Computed values

Calculations on GaAl2P2Sb (space group P3m1) with PET-OMat-S (machine-learned potential) yield a frequency of the lowest Γ-point optical mode (negative values denote imaginary frequencies) of 52.87 cm^-1.

With LDA, we obtain for Cu2Co3 (space group Immm, #71) (uniaxially strained by +1.6% along [100], zero transverse strain) a DOS within ~0.2 eV of EF of 1.063 states/eV per atom, a spin polarisation near the Fermi level of -66.31 %, a maximum local spin moment of 1.470 Bohr magnetons, an E(ε) − E(0) of 2.778 meV per atom and a tension-positive uniaxial stress of 5.675 GPa.

Calculations on Ti2Ta2Si3Ge (space group Pm, #6) with PET-OMat-S (machine-learned potential) yield a frequency of the lowest Γ-point optical mode (negative values denote imaginary frequencies) of 91.47 cm^-1.

Calculations on rock-salt SnSe with r2SCAN+SOC yield a Voigt-Reuss-Hill Poisson ratio ν_VRH of 0.251, a vL (polycrystal) of 3.989 km s⁻¹, a vt (polycrystal) of 2.301 km s⁻¹ and a θD^el of 253.0 K. As measured, SnSe (Pnma) has a longitudinal speed of sound of 2730 m/s (ultrasonic pulse echo) and a transverse speed of sound of 1250 m/s (ultrasonic pulse echo). As measured, SnSe (phase not stated) has a Debye temperature of 210 K (80 K). As measured, SnSe (α, Pnma) has a Poisson's ratio of 0.22.

Calculations on a 2D sheet of PtSnTe4 (+3.6% in-plane biaxial strain) with PBEsol (remark: doubtful: the gap is so narrow that the bands may be crossed or inverted) yield a theoretical band gap Eg of 0.07 eV.

With PBEsol, we obtain for Ga3PAs2 (space group P63mc, #186) a cell volume per atom of 21.8 Å³/atom.

With rev-vdW-DF2, we obtain for h-BN (space group P63/mmc, #194) (shear strain of +1.5% between the [11-20] and [1-100] directions) an average nearest-neighbor distance of 1.444 Å, a shortest N nearest-neighbour distance of 1.444 Å and a longest N–neighbour distance in the first coordination sphere of 1.455 Å.

With BLYP, we obtain for ZrTiSn2S8 (space group C2/m) (-2.4% biaxial strain in the (001) plane) a theoretical band gap Eg of 0.16 eV.

Calculations on pyrochlore In2Ge2O7 with PBE+D3(BJ) yield a hole effective mass (harmonic mean over directions) of 1.766 m₀.

Calculations on KLaHfO4 (space group P4/nmm) with MACE-MPA-0 (machine-learned potential) yield a VRH shear modulus G of 39.10 GPa, a Young's modulus (Voigt–Reuss–Hill average) of 100.4 GPa, an elastic tensor component C11 of 153.9 GPa, an elastic tensor component C12 of 22.07 GPa, an elastic tensor component C13 of 57.95 GPa and an elastic tensor component C33 of 114.6 GPa.

Calculations on FeVCaO4 (space group Pnma, #62) with PBE+U yield a cell volume per atom of 11.0 Å³/atom.

Calculations on CuAu-I-type Ga2AsSb with PBEsol yield a cell volume per atom of 25.6 Å³/atom.

Calculations on HfTiSe4 (space group Pc) with PET-MAD-S 1.6 (machine-learned potential) yield a ΔHf of -1.21 eV per atom.

Calculations on Co2MoTa (space group Cmmm, #65) with PBE yield a VRH shear modulus G of 76.46 GPa, a Young's modulus (Voigt–Reuss–Hill average) of 207.5 GPa, a Voigt-Reuss-Hill Poisson ratio ν_VRH of 0.357, a vL (polycrystal) of 5.326 km s⁻¹, a vt (polycrystal) of 2.512 km s⁻¹ and a θD^el of 353.2 K.

Calculations on CaS2 (space group I4/mmm) with PBE+D4 yield a cell volume per atom of 22.7 Å³/atom.

With PBE, we obtain for rock-salt CaS (space group Fm-3m, #225) (shear strain of +6.75% between the [110] and [001] directions) an E(ε) − E(0) of 11.10 meV per atom and a τ of 2.255 GPa.

Calculations on ZrHf2O6 (space group P-3m1, #164) (in the unit cell of Hf2TiO6) with PBEsol yield a hole effective mass (harmonic mean over directions) of 0.698 m₀.

With rSCAN, we obtain for Hf3S5Se (space group P3m1, #156) a theoretical minimum direct band gap of 1.622 eV. As measured, Hf3S5Se (alloy, P-3m1) has a band gap of 1.73 eV (300 K, optical absorption edge).

With PBEsol, we obtain for TlNaSb2Se4 (space group C2/m, #12) (uniaxially strained by +2% along [001], zero transverse strain) a frequency of the lowest Γ-point optical mode (negative values denote imaginary frequencies) of 43.40 cm^-1.

Calculations on AlGaInP3 (space group Imm2, #44) ((001)-plane biaxial strain: +1%) with PBEsol yield a hole effective mass (harmonic mean over directions) of 0.230 m₀, an E(ε) − E(0) of 1.477 meV per atom and a mean in-plane stress σ∥ (positive = tensile) of 1.119 GPa.

With PBE, we obtain for Ge5SiN8 (space group Pm, #6) (+0.75% uniaxial deformation along [010]) a longest Si–neighbour distance in the first coordination sphere of 1.800 Å and a mean lateral strain ε_lat of -0.145 %.

With PBE+U, we obtain for Cr3Cu2La2O10 (space group I4/mmm, #139) a maximum local spin moment of 2.820 Bohr magnetons.

With vdW-DF-C09, we obtain for InAgLi2 (space group F-43m, #216) a frequency of the lowest Γ-point optical mode (negative values denote imaginary frequencies) of 131.3 cm^-1.

Calculations on Ti12BCSi4 (space group P-62m, #189) ((0001)-plane biaxial strain: -0.8%) with PBE yield an a of 6.704 Å, a c of 6.619 Å, a crystallographic density Dx of 4.574 g cm⁻³, an average nearest-neighbor distance of 2.472 Å, a shortest Si nearest-neighbour distance of 2.618 Å and a longest Si–neighbour distance in the first coordination sphere of 2.640 Å.

Calculations on ZrOSe (space group F-43m, #216) with LDA yield a theoretical band gap Eg of 0.85 eV.

Calculations on rock-salt SnTe (space group Fm-3m) with PET-OMat-S (machine-learned potential) yield a cell volume per atom of 32.8 Å³/atom. As measured, it has a volume of 31.11 Å³/atom (diffraction).

With TPSS, we obtain for AlB2-type HfB2 a DOS within ~0.2 eV of EF of 0.101 states/eV per atom.

With PBE+D3(BJ), we obtain for AlBN2 (space group P-6m2, #187) a cell volume per atom of 12.2 Å³/atom.

Calculations on SnSi5 (space group P3m1, #156) (shear strain of +1.2% between the [0001] and [11-20] directions) with GFN1-xTB (tight binding) (remark: without LO-TO splitting) yield a highest-frequency Γ mode without LO–TO splitting of 468 cm^-1.

With PBE, we obtain for AlIn2Ga3N6 (space group Cm) (+0.5% uniaxial strain along [100]) a hole effective mass (harmonic mean over directions) of 0.343 m₀, an E(ε) − E(0) of 0.201 meV per atom and a tension-positive uniaxial stress of 1.095 GPa.

Calculations on As2P5Cl3 (space group Cm) with LDA (remark: doubtful: it includes the strain energy of another functional's geometry) yield a ΔHf of -0.16 eV per atom.

With r2SCAN+D3(BJ), we obtain for W4Se7Te (space group Pm, #6) ((001)-plane biaxial strain: +1.6%) a cell volume per atom of 21.7 Å³/atom.